Mo2Ti2N3 in #139 / r2SCAN / density of states within about 0.2 eV of the Fermi level: 0.371 states/eV per atom
PtB in #194 / r2SCAN+SOC / density of states within about 0.2 eV of the Fermi level: 0.437 states/eV per atom / mean Fermi velocity: 5.256 10⁵ m/s
ordered Hf0.25Zr0.75B in #8 / PBEsol / density of states within about 0.2 eV of the Fermi level: 0.709 states/eV per atom
RuW in #65, on the lattice of TaRu / r2SCAN-L / density of states within about 0.2 eV of the Fermi level: 0.508 states/eV per atom / mean Fermi velocity: 4.059 10⁵ m/s
MgYAlPb2 in P3m1 / r2SCAN / density of states within about 0.2 eV of the Fermi level: 0.160 states/eV per atom
Ni3La2Ge in #187, +1% biaxial strain in the (0001) plane / MS0 / density of states within about 0.2 eV of the Fermi level: 0.649 states/eV per atom / energy relative to the unstrained cell: 2.231 meV/atom / mean in-plane stress, positive in tension: 1.690 GPa
AlZnCuNi in #216 / r2SCAN / density of states within about 0.2 eV of the Fermi level: 0.318 states/eV per atom / mean Fermi velocity: 9.561 10⁵ m/s
BaCo2SbAs in I4mm / r2SCAN / density of states within about 0.2 eV of the Fermi level: 0.887 states/eV per atom
Mn2ZrAs2 in #139 / TPSS / density of states within about 0.2 eV of the Fermi level: 0.741 states/eV per atom / spin polarisation near the Fermi level: 20.15 % / largest spin moment on one atom: 2.590 μB
ZnIn2Ba3 in #123, on the lattice of Ba3Mg2Zn / PBEsol / density of states within about 0.2 eV of the Fermi level: 0.849 states/eV per atom / Drude plasma energy (mean over directions): 3.837 eV / Drude plasma energy (in the basal plane): 3.920 eV / Drude plasma energy (along c): 3.667 eV / resistivity times mean free path, ρλ (mean over directions): 17.74 10⁻¹⁶ Ω m² / resistivity times mean free path, ρλ (in the basal plane): 16.40 10⁻¹⁶ Ω m²
Hf5Cr in Cmmm, on the lattice of Ti5Cr / AM05 / density of states within about 0.2 eV of the Fermi level: 1.050 states/eV per atom
CuIr2Ba in #160, -1.2% biaxial strain in the (0001) plane / r2SCAN-L / density of states within about 0.2 eV of the Fermi level: 1.048 states/eV per atom / mean Fermi velocity: 2.488 10⁵ m/s / energy relative to the unstrained cell: 7.666 meV/atom / mean in-plane stress, positive in tension: -4.386 GPa
B1 TaC / PBEsol / density of states within about 0.2 eV of the Fermi level: 0.309 states/eV per atom / mean Fermi velocity: 9.581 10⁵ m/s / Drude plasma energy (mean over directions): 8.320 eV / resistivity times mean free path, ρλ (mean over directions): 6.901 10⁻¹⁶ Ω m²; vs observed: plasma energy = 7.9 eV (fit to optical phase data)
PdPtHf4 in #123, +2.4% uniaxial strain along [001] / HSE06 / density of states within about 0.2 eV of the Fermi level: 0.451 states/eV per atom / uniaxial stress, positive in tension: 1.746 GPa
Pb5Si2C in #156 / LDA (remark: doubtful) / density of states within about 0.2 eV of the Fermi level: 0.395 states/eV per atom
ZrHf2CuN in P4/mmm / r2SCAN / density of states within about 0.2 eV of the Fermi level: 0.411 states/eV per atom